Simulation summary

## rock-salt potassium chloride, at 8 GPa
r²SCAN+D3(BJ) results
hole mass (harmonic mean over directions): 1.235 m_e

## zinc-blende ZnSe
PBE results
hole mass (harmonic mean over directions): 0.218 m_e
shear modulus (Hill average): 27.18 GPa
Young's modulus (Hill average): 70.34 GPa
elastic constant C11: 79.77 GPa
elastic constant C12: 45.48 GPa
observed: hole mass 0.6 m_e (density-of-states), shear modulus 29.1 GPa, Young's modulus 68.9 GPa (CVD material), C11 81 GPa (cubic ZnS structure), C12 50.6 GPa (295 K, ultrasonic pulse echo)

## Al3NP2 (P3m1)
r2SCAN results
hole mass (harmonic mean over directions): 0.397 m_e

## cesium auride (Pm-3m)
PBEsol+D3 results
hole mass (harmonic mean over directions): 0.116 m_e

## 3C-silicon carbide (F-43m), -1% uniaxial strain along [001]
LDA results
hole mass (harmonic mean over directions): 0.505 m_e
energy relative to the unstrained cell: 1.036 meV/atom
uniaxial stress, positive in tension: -3.250 GPa
observed: unstrained SiC (3C, F-43m): hole mass 0.45 m_e

## boron nitride (P-6m2)
r2SCAN results
remark: doubtful
hole mass (harmonic mean over directions): 0.952 m_e

## ordered Rb0.5Li0.5I (P4/mmm)
rev-vdW-DF2 results
hole mass (harmonic mean over directions): 0.829 m_e

## GaAl2P2As (P3m1), +2% biaxial strain in the (0001) plane
GLLB-SC results
hole mass (harmonic mean over directions): 0.326 m_e

## rutile SnO2 (P42/mnm), -0.8% biaxial strain in the (001) plane
PBEsol results
hole mass (harmonic mean over directions): 1.401 m_e
shear modulus (Hill average): 87.34 GPa
Young's modulus (Hill average): 228.8 GPa
elastic constant C11: 237.7 GPa
elastic constant C12: 176.8 GPa
observed: unstrained SnO2 (P42/mnm): Young's modulus 263 GPa (298 K), C12 177 GPa (single crystal, ultrasonic pulse superposition); unstrained SnO2 (cassiterite (rutile structure), P42/mnm): C11 261.7 GPa (298 K); unstrained SnO2 (rutile, P42/mnm): shear modulus 101.67 GPa (298 K, Hill average from single-crystal constants, ultrasonic pulse)

## AlBNP (P3m1), +0.5% uniaxial strain along [11-20]
PBEsol results
hole mass (harmonic mean over directions): 0.393 m_e
shear modulus (Hill average): 114.8 GPa
Young's modulus (Hill average): 280.6 GPa
energy relative to the unstrained cell: 0.293 meV/atom
uniaxial stress, positive in tension: 1.676 GPa

## lithium oxide (Fm-3m)
PBE results
hole mass (harmonic mean over directions): 1.338 m_e

## BaAgTeF (P4/nmm)
WC results
hole mass (harmonic mean over directions): 0.448 m_e

## BGaP2 (P-4m2)
r²SCAN+D3(BJ) results
hole mass (harmonic mean over directions): 0.243 m_e

## β-cristobalite-type germania (I-42d)
PBEsol+D3 results
remark: doubtful
hole mass (harmonic mean over directions): 6.748 m_e

## HfAlCN (P3m1)
r²SCAN+D3(BJ)-ATM results
hole mass (harmonic mean over directions): 0.292 m_e

## tetragonal PTO (P4mm), +2% biaxial strain in the (001) plane, other dimensions held
r2SCAN results
hole mass (harmonic mean over directions): 0.566 m_e
energy relative to the unstrained cell: 9.882 meV/atom
mean in-plane stress, positive in tension: 6.197 GPa

## Sr2ZnP2 (I4/mmm)
PBEsol results
hole mass (harmonic mean over directions): 0.397 m_e
elastic constant C11: 78.73 GPa
elastic constant C12: 30.25 GPa
elastic constant C13: 7.34 GPa
elastic constant C33: 95.88 GPa

## ordered Cd0.5Zn0.5S (P-4m2), at 2 GPa
LDA results
hole mass (harmonic mean over directions): 0.302 m_e

## NaNGeO (R3m)
PBEsol results
hole mass (harmonic mean over directions): 1.295 m_e

## HP3-silicon disulfide, on the lattice of GeS2
PBEsol results
hole mass (harmonic mean over directions): 1.212 m_e

## ordered Mg0.5Zn0.5S0.5Se0.5 (Pmm2), +2.4% biaxial strain in the (010) plane
GLLB-SC results
hole mass (harmonic mean over directions): 0.473 m_e

## rosiaite (lead metaantimonate)
PBEsol results
hole mass (harmonic mean over directions): 0.672 m_e

## wurtzite zinc sulphide (P63mc), at 10 GPa
LDA results
hole mass (harmonic mean over directions): 0.451 m_e
observed: ZnS (P63mc) at ambient pressure: hole mass 1.4 m_e (along c, top)

## antifluorite Rb2S (Fm-3m)
r²SCAN+rVV10 results
remark: doubtful
hole mass (harmonic mean over directions): 2.719 m_e